Calculated properties

When Ge4SSe3 (P-1, No. 2) is calculated with rev-vdW-DF2, the mean atomic volume is 22.8 Å³ per atom.
When TlPbI3 (thallium lead iodide) (Cmcm, No. 63) is calculated with DFT-PBEsol, the mean atomic volume is 39.6 Å³ per atom. In experiments on it, the volume is 40.81 Å³/atom (diffraction).
When WGe2 (I4/mmm) is calculated with DFT-PBEsol, the mean atomic volume is 14.9 Å³ per atom.
We ran DFT-PBE on SrCo2O3 (Cmmm, No. 65) and found that its a-axis length is 3.835 Å, its lattice constant b is 11.40 Å, its lattice parameter c is 3.684 Å, its D_calc is 5.226 g/cm^3, its mean nearest-neighbor separation is 1.998 Å and its minimum distance from Co to its nearest neighbors is 1.850 Å.